Computed values

Calculations on tantalum dioxide bromide (P4/mmm) with r2SCAN yield a calculated lowest direct bandgap of 2.420 eV.
Calculations on Cd₂SSe (R3m) with PBE+D3 yield a VRH shear modulus G of 14.76 GPa, a VRH-averaged elastic modulus E of 40.75 GPa, a second-order elastic constant C11 of 82.20 GPa, a second-order elastic constant C12 of 47.03 GPa and a second-order elastic constant C13 of 41.95 GPa.
Calculations on rock-salt lanthanum monosulphide with PBEsol yield an average volume per atom of 24.4 Å3/atom. As measured, it has a volume of 24.24 Å³/atom (diffraction).
Calculations on ZrMo2O8 (P-3m1) with rSCAN yield a calculated VBM–CBM gap of 3.50 eV.
Calculations on Zr2TiWSi4 (Pmm2) with LDA yield a density of states N(E) averaged over approximately EF ± 0.2 eV of 0.442 states/eV per atom.
With MACE-MPA-0 (machine-learned potential), we obtain for HfTi₂NbN₄ (P2/m) (pressurized to 12 GPa) an average volume per atom of 10.0 Å3/atom.
Calculations on MoSTe (P3m1) (+1.5% isotropic strain within the (0001) plane) with PBE+rVV10L yield a density of states N(E) averaged over approximately EF ± 0.4 eV of 0.121 states/eV per atom.
With PBEsol, we obtain for MnAu4 (I4/m) a density of states N(E) averaged over approximately EF ± 0.2 eV of 0.326 states/eV per atom, a spin polarization P close to the Fermi level of -8.35 % and a maximum atom-resolved spin moment of 4.045 μB. In the lab, it shows an ordered moment of 4.15 μB (for Mn).
With PBEsol, we obtain for α-pentatantalum trisilicide (+1.6% isotropic strain within the (001) plane) a (001) out-of-plane strain of -1.180 %.
With GFN1-xTB (tight binding), we obtain for InB₇N₈ (Amm2) (pressurized to 1 GPa) an average volume per atom of 10.7 Å3/atom.
With r2SCAN, we obtain for MnHg2F6 (P42/mnm) a magnetic moment per atom of 0.55 μB/atom.
With PBE, we obtain for NbVN₂ (P3m1) (-0.5% isotropic strain within the (0001) plane) a (0001) out-of-plane strain of 0.211 %.
Calculations on IrAgCd₄Ga₂ (R3m) with optB88-vdW yield a density of states N(E) averaged over approximately EF ± 0.2 eV of 0.422 states/eV per atom.
Calculations on zinc-blende BP (F-43m) (-1% uniaxial strain along [110]) with PBE+D3 (remark: doubtful) yield an average volume per atom of 11.5 Å3/atom. When unstrained BP (F-43m) is measured, the volume is 11.77 Å³/atom (diffraction).
With PBEsol, we obtain for PdSe2 (Pbca) a density of states N(E) averaged over approximately EF ± 0.4 eV of 0.574 states/eV per atom.
Calculations on KFeGeO₄ (P31c) with PBE+U yield a calculated E_CBM − E_VBM over the mesh k-points only (may exceed the true Eg, taken as 0 if below 0.1 eV) of 3.34 eV.
Calculations on Ba₃ZrSn₂O₉ (P4/mmm) with PBEsol yield a calculated lowest direct bandgap of 1.837 eV.
Calculations on thallium arsenic selenide (R3m) with PBEsol (remark: doubtful: the gap is so narrow that the bands may be inverted) yield an electron effective mass m* of 0.22 mₑ.
With vdW-DF2, we obtain for PtSbTe₃ (R-3m) an average volume per atom of 32.5 Å3/atom.
With PBEsol, we obtain for NaLaZr₂O₆ (I-42m) (remark: doubtful: it includes the strain energy of another functional's geometry) a formation energy from the elements of -3.30 eV per atom.
Calculations on Gd₄CoPb₈ (Pmm2) with PBE+U yield a calculated E_CBM − E_VBM over the mesh k-points only (may exceed the true Eg, taken as 0 if below 0.1 eV) of 0.00 eV.
Calculations on Nb6PtAu (Pm-3) (-0.8% biaxial strain in the (001) plane) with r2SCAN yield an average volume per atom of 17.3 Å3/atom.
Calculations on V₂CrO₆ (I-42m) with MACE-MPA-0 (machine-learned potential) yield a lowest zone-centre optic mode frequency (negative when imaginary) of 69.87 cm⁻¹.
With r2SCAN, we obtain for ZnIn₅ (R32) a cell length a of 5.631 angstrom, a unit-cell parameter c of 16.22 angstrom, a calculated density of 7.152 g/cm3, a mean nearest-neighbor separation of 3.234 angstrom, a minimum distance from In to its nearest neighbors of 3.217 angstrom and a longest In bond length in the first coordination shell of 3.321 angstrom.
With LDA, we obtain for HfSSe (P3m1) (+0.75% uniaxial strain along [1-100]) an E_strain of 0.349 meV atom⁻¹ and an axial stress under uniaxial loading (tensile positive) of 0.981 GPa.
Calculations on BaPbHfZrO₆ (Pmmm) (ε_[010] = +2%, uniaxial) with r2SCAN yield an E_strain of 4.122 meV atom⁻¹ and an axial stress under uniaxial loading (tensile positive) of 4.560 GPa.
Calculations on MoReS4 (P-6m2) with PBE+D3(BJ) yield an average volume per atom of 17.0 Å3/atom.
With r2SCAN, we obtain for HfZrTi₂NbN₅ (Imm2) (ε_[010] = -1%, uniaxial) a calculated VBM–CBM gap of 0.00 eV.
Calculations on Ge₅Si₇ (P3m1) with Tersoff (force field) (remark: without LO-TO splitting) yield a maximum zone-center phonon frequency (no LO-TO splitting) of 521 cm⁻¹.
With HSE06@PBE, we obtain for B2 rubidium iodide (+2% isotropic strain within the (001) plane) a calculated lowest direct bandgap of 4.525 eV. When unstrained RbI (rocksalt, Fm-3m) is measured, the band gap is 6.1 eV.
Calculations on Cd₆Se₅Te (R3) with LDA yield a hole effective mass mh* harmonically averaged over directions of 0.137 mₑ.
With LDA, we obtain for MnCoNi₂B₂ (Fmm2) a calculated VBM–CBM gap of 0.00 eV.